Compound	Symmetry	Method	Remark	Formation energy [eV per atom]	experimental value
Ca2OTe	No. 129	r2SCAN	doubtful: two programs disagree under PBEsol	-2.6	-
BaZrO3	R-3c	LDA	doubtful: it includes the strain energy of another functional's geometry	-3.7	BaZrO3 (Pm-3m): formation enthalpy -1780 kJ/mol, or -3.689 eV/atom (298 K, Barin's thermochemical tables)
Nb3C2P	No. 194	PBEsol	-	-0.8	-
Ga3AlAsSb3	Pmm2	LDA	-	-0.2	-
Sb3AlAs4	No. 156	PET-OMAD-S (machine-learned potential)	-	0.1	-
SrMg2InSn	No. 107	r2SCAN	-	-0.5	-
MgZn2Ge3	No. 65	PBEsol+D3(BJ)	-	0.0	-
ordered Cd0.5Zn0.5S0.625Se0.375	No. 160	PET-OMAD-S (machine-learned potential)	-	-0.7	-
SrPdAg4	F-43m	BLYP	-	-0.3	-
Ba2TiPbO6	No. 225	rSCAN	-	-2.7	-
ScAlSi2O7	C2	r²SCAN+rVV10	-	-3.3	-
Li2TlNO4	No. 121	PBEsol	-	-0.9	-
Au2AgIn	No. 123	HSE06	-	-0.2	-
YZn4Ag	No. 216	MS2	-	-0.2	-
wurtzite gallium(III) nitride	No. 186	PET-OMat-S (machine-learned potential)	-	-0.5	formation enthalpy -130 kJ/mol (a quantity whose measured values have been debated)
ordered Mg0.25Zn0.75S0.75Se0.25	No. 38	r²SCAN+rVV10	-	-1.1	-
Sr2Ir2AlSi	No. 99	PBEsol	-	-0.6	-
ordered Cd0.4Hg0.4Zn0.2Te	No. 44	r2SCAN	-	-0.4	-
CaNiCuSi2	No. 119	MS-B86bl	-	-0.4	-
HgAsP	No. 160	MACE-MPA-0 (machine-learned potential)	doubtful: it relaxed to a cell whose proportions differ from the given one's by over 8%	0.0	-
CdZn6Te7	No. 160	WC	doubtful: it includes the strain energy of another functional's geometry	-0.3	-
HfTiWSn	P4mm	SOGGA	-	-0.3	-
WAl	No. 129	RPA@r²SCAN	doubtful: it includes the strain energy of another functional's geometry	-0.1	-
SrAuIn2Ge	No. 107	MS2	doubtful: it includes the strain energy of another functional's geometry	-0.5	-